We ran PBEsol on CoCuGeSi (#26) (+1.2% uniaxial strain along [010]) and found that its density of states within about 0.2 eV of the Fermi level is 0.330 states/eV per atom, its energy relative to the unstrained cell is 0.697 meV/atom and its uniaxial stress, positive in tension is 1.611 GPa.
We ran PBE on face-centered cubic Ta and found that its density is 15.95 g/cm³, its mean distance to the nearest neighbour is 2.987 Å, its lattice constant a is 4.224 Å and its mean distance from the Ta site to its 12 nearest neighbours is 2.987 Å. In the lab, Ta (Im-3m) shows a density of 16.7 g/cm³.
We ran PBEsol on CdPbS2 (#59) and found that its computed smallest direct gap is 1.391 eV.
We ran PBE on Si2P2O (Cmc21) and found that its transverse speed of sound in a polycrystal is 3.946 km/s and its elastic Debye temperature is 483.2 K.
We ran PET-OMat-S (machine-learned potential) on orthorhombic ZnSb (at 4 GPa) and found that its volume is 23.5 Å³ per atom. Experimentally, ZnSb (Pbca) at ambient pressure has a volume of 24.41 Å³/atom (diffraction).
When ZnInAlS4 (#82) is calculated with PBE, the computed band gap is 2.38 eV.
When MnCo3 (#166) is calculated with r2SCAN, the density of states within about 0.2 eV of the Fermi level is 0.578 states/eV per atom, the mean Fermi velocity is 4.844 10⁵ m/s, the spin polarisation near the Fermi level is -48.31 % and the largest spin moment on one atom is 3.301 μB. In experiments on Co0.75Mn0.25 (alloy, Fm-3m), the ordered moment is 0.6 μB (for Co, average moment).
We ran rigid-ion Morse (force field) on ZnSiO3 (R32) and found that its shear modulus (Hill average) is 73.58 GPa, its Young's modulus (Hill average) is 198.6 GPa, its elastic constant C11 is 344.7 GPa, its elastic constant C12 is 187.6 GPa, its elastic constant C13 is 110.4 GPa and its elastic constant C33 is 473.1 GPa.